Calculated properties

Ba5As2OSe (P4/mmm, tetragonal) by RS-DDH → calculated lowest direct band-gap energy E_dir 1.204 eV
ZnAu6Sc (Cm, monoclinic) by DFT (PBEsol) → DOS within ~0.4 eV of EF 0.485 states/eV per atom, configurational energy (P4/mmm ordering taken as zero) 0.873 meV/atom
RhTi (P4/mmm, tetragonal) by TM → mean carrier speed at the Fermi energy 3.461 10⁵ m/s
Cu3Co2Zr3 (P-62m, hexagonal), uniaxially strained by -0.75% along [0001] by DFT (r2SCAN) → calculated band-gap energy 0.00 eV
Hf2NiSi2 (C2/m) by DFT (PBEsol) → Debye temperature (elastic) 396.1 K
RbKTiCl6 (I-4) by DFT (PBEsol) → calculated band-gap energy 2.09 eV
BiIn2Pd4Zr4Sb (I-4, tetragonal), biaxially strained by +0.5% in the (001) plane by PET-OMAD-S (machine-learned potential) → energy relative to the unstrained structure 0.586 meV/atom, ⟨σ∥⟩ (tension positive) 0.884 GPa
CdPb2Cl6 (P-31m, trigonal) by DFT (LDA) → lowest optical phonon frequency at Γ (imaginary shown as negative) -41.39 1/cm
Sc2Al2B3N7 (Imm2), on the lattice of Ga2Al2B3N7 by DFT (r2SCAN) → calculated band-gap energy 1.64 eV
A15 PtNb3 by PET-OMat-S (machine-learned potential) → atomic volume 17.6 Å^3/atom; vs experiment: volume = 17.13 Å³/atom (diffraction)
FeAg2ZnO4 (P2/m), spins parallel by DFT (r2SCAN) → DOS within ~0.4 eV of EF 0.241 states/eV per atom, spin polarization around the Fermi energy 53.59 %, largest single-site spin moment (m_max) 3.501 Bohr magnetons
SiGe (P-4m2) by GFN1-xTB (tight binding) → atomic volume 23.1 Å^3/atom
GaCo2Fe (Fm-3m, cubic) by BEEF-vdW → net magnetic moment μ 1.26 Bohr magnetons per atom; vs experiment: saturation moment per atom = 1.26 μB
Pd10Mn (C2/m, monoclinic) by DFT (r2SCAN) → DOS within ~0.4 eV of EF 1.090 states/eV per atom, spin polarization around the Fermi energy -18.61 %, largest single-site spin moment (m_max) 4.113 Bohr magnetons
InAu2Ag (Cmc21, orthorhombic) by DFT (PBEsol) → calculated band-gap energy 0.00 eV
Co4Fe3Ge2 (P-3m1, trigonal) by PBEsol+DMFT → max. long-lived d moment (PM state) 2.508 Bohr magnetons, largest instantaneous d-shell magnetic moment 2.713 Bohr magnetons